Compound; Space group; System; Theory; Remark; Result; expt.
ilmenite NaSbO3; R-3; -; r2SCAN meta-GGA; -; "ρ 4.94 g cm⁻³; energy above the convex hull of competing phases -86 meV per atom; E_coh per atom 4.22 eV/atom"; density = 4.82 g/cm³ (brizziite, specific gravity)
Ca3(BO3)2; R-3c; temperature: 300; HSE06 hybrid DFT; -; κL along c at 300 K (HSE06, phonon BTE) 1.54 W/(m K); -
Ti4NiBi2(110) slab; I4/mcm, No. 140; -; r²SCAN+rVV10; -; E_surf 1.04 J/m^2; -
TlPbCuAs2S5; P-1; -; r²SCAN+rVV10; -; net spin moment 0.00 μ_B/atom; -
Er3AlC3; Pmma, No. 51; -; linear response in r²SCAN; -; dimensionless e-ph coupling constant 0.33; -
Ba2InNbO6; Fm-3m; -; MPB, on r²SCAN with the gap of HSE06; -; lower wavelength bound of a waveguide's anomalous-dispersion regime 600 nm; -
Be2GeSiP4; I-4, No. 82; -; a model fitted to full electron-phonon transport (PBEsol, on bands fitted to HSE06's); -; n-type PF_max (averaged over directions, model fitted to full electron-phonon matrix elements) 18 μW/(cm K²); -
Ge3Te4; R-3m; -; r²SCAN+rVV10; -; "cutoff MFP giving half of the total lattice thermal conductivity at 300 K by the BTE with the r2SCAN meta-GGA 10.6 nm; four-phonon scattering fraction for heat-carrying modes at 300 K from the Boltzmann transport equation with r2SCAN 10.0 %"; -
Tm3Au3Sb4(321) slab; I-43d, No. 220; -; r2SCAN meta-GGA; may be polar; E_surf 1.00 J/m^2; -
Ca2LaRh; Cmcm; -; r2SCAN meta-GGA; -; average volume per atom 31.9 Å3/atom; -
Ce2CoSi2; C2/m; -; r2SCAN meta-GGA; -; E_form -0.63 eV/atom; -
Sc4TiN5; I4/m; -; anisotropic Eliashberg theory in PBEsol; -; superconducting transition temperature from anisotropic Eliashberg theory 0.1 K; -
Ca4Bi6O13; Amm2, No. 38; -; r²SCAN+rVV10; -; "modulus of elasticity in shear 30 GPa; tensile modulus 79 GPa"; -
Li3MgZn; Cmcm; (100) surface; r2SCAN meta-GGA; -; E_surf 0.64 J/m^2; -
CaIrSi3; I4mm, No. 107; -; r2SCAN meta-GGA; -; "ρ 6.08 g cm⁻³; energy above the convex hull of competing phases -5 meV per atom; E_coh per atom 5.31 eV/atom; Fermi-level density of states 0.37 per eV per atom"; -
Mo2Te3Se; P3m1; -; r²SCAN+rVV10; -; net spin moment 0.00 μ_B/atom; -
stannite CuZn2InS4; -; -; DD-RSH-CAM with spin-orbit coupling; -; computed lowest direct band-to-band transition energy minus band gap in DD-RSH-CAM 0.00 eV; -
orthorhombic perovskite NaFeF3; -; -; Boltzmann equation in r²SCAN+U; -; mean relative phonon linewidth at 300 K (r2SCAN+U) 8.4 %; -
Ba6ZrO8; Fm-3m; -; AMSET (on r²SCAN's bands); -; "electron drift mobility in the photodiode 19.4 cm² V⁻¹ s⁻¹; hole drift mobility in the photodiode 5.8 cm² V⁻¹ s⁻¹"; -
La3Pd6Ga2; Im-3m; -; r2SCAN meta-GGA; -; average volume per atom 20.3 Å3/atom; -
MnP-type PdGe(011) slab; -; -; r²SCAN+rVV10; -; electron work function 4.73 eV; -
tetradymite-type Sb2Te2Se; -; -; G0W0 from r²SCAN; -; "computed G0W0 band gap used for the scissor correction of the spectrum 0.38 eV; computed G₀W₀ quasiparticle band gap 0.38 eV"; band gap = 0.34 eV (296 K, optical transmission)
V6AlSn; Pm-3, No. 200; -; r2SCAN meta-GGA; -; "ρ 6.22 g cm⁻³; energy above the convex hull of competing phases 59 meV per atom; E_coh per atom 4.51 eV/atom; Fermi-level density of states 0.81 per eV per atom"; -
ullmannite-type IrSbSe; -; -; r²SCAN+D4; -; computed band-gap energy 1.50 eV; -
Cu2GeTe2S; Cc, No. 9; -; r²SCAN+rVV10; -; bulk modulus K 63 GPa; -
NaMg4Ag5; P4/mmm, No. 123; -; r2SCAN meta-GGA; -; "modulus of elasticity in shear 22 GPa; tensile modulus 57 GPa"; -
NaSbTe2; R-3m; -; r2SCAN meta-GGA; -; computed EP at the smallest direct gap 0.71 eV; -
Os3Te8; R-3, No. 148; -; r²SCAN+rVV10; -; net spin moment 0.00 μ_B/atom; -
Sc3AlO6; R-3, No. 148; temperature: 600; Boltzmann equation in PET-MAD, on a structure that the potential relaxed and DFT didn't; -; "fractional contribution of the wave-like channel to κph at T = 600 K from the BTE using a machine-learning potential (MLP) 16.00 %; four-phonon scattering fraction for heat-carrying phonons at 600 K (BTE, MLIP) 5.0 %; Λ50 at 600 K (phonon BTE, MLIP) 20.9 nm; κL along a at 600 K (MLIP, BTE) 7.97 W/(m K); lattice thermal conductivity along the b axis at 600 K from the Boltzmann transport equation with a machine-learning potential 7.97 W/(m K); lattice thermal conductivity κL in the c direction at 600 K from the phonon BTE with a machine learning interatomic potential 6.99 W/(m K)"; -
LiBa2Al(CN2)4; P2_12_12_1, No. 19; -; r²SCAN+rVV10; -; average volume per atom 14.8 Å3/atom; -
CsErTe2; P6_3/mmc, No. 194; -; HSEsol; 4f levels left out; "computed Eg (direct) 2.67 eV; computed fundamental gap including spin–orbit effects 1.56 eV"; -
omega-RhCu2Al7(103) slab; -; -; r2SCAN meta-GGA; -; E_surf 1.43 J/m^2; -